Compound, Space group, Case, expt., Functional, Remark, Result
NbAu3, P63/mmc, on the lattice of NbPd3, -, PBEsol, -, ρ(300 K) 96 micro-ohm cm
zinc-blende cadmium(II) telluride, -, "+2% biaxial strain in the (111) plane, other dimensions held", unstrained CdTe (F-43m): band gap = 1.44 eV, WC, -, calculated band gap E_g 0.5 eV
rhombohedral vanadium aluminium carbide, "R-3m, rhombohedral", -, "V2AlC (P63/mmc): formation enthalpy = -188 kJ/mol (give or take 0.037, at 298 K, from a reaction's equilibrium temperature)", RPA@r2SCAN, -, ΔE_f -0.5 eV/atom
tetragonal intermetallic Co4Rh, "I4/m, tetragonal", +2% biaxial strain in the (001) plane, -, HSE06, -, calculated band gap E_g 0.0 eV
orthorhombic MgB2C2, "Pnnm, orthorhombic", +3.6% shear strain between [010] and [001], -, r2SCAN+D3(BJ)-ATM, without LO-TO splitting, highest Γ-point phonon frequency 1172 cm⁻¹
rhombohedral magnesium lead sulfide (MgPb4S5), "R-3m, rhombohedral", -, -, r2SCAN, -, calculated minimum direct band gap 0.927 eV
TaPt2, I4/mmm, -, -, optB86b-vdW, -, ΔE_f -0.7 eV/atom
tetragonal rubidium gallium telluride (RbGaTe2), "I4/mcm, tetragonal", -, -, SCAN, -, harmonic mean of the directional hole effective masses 0.670 m_e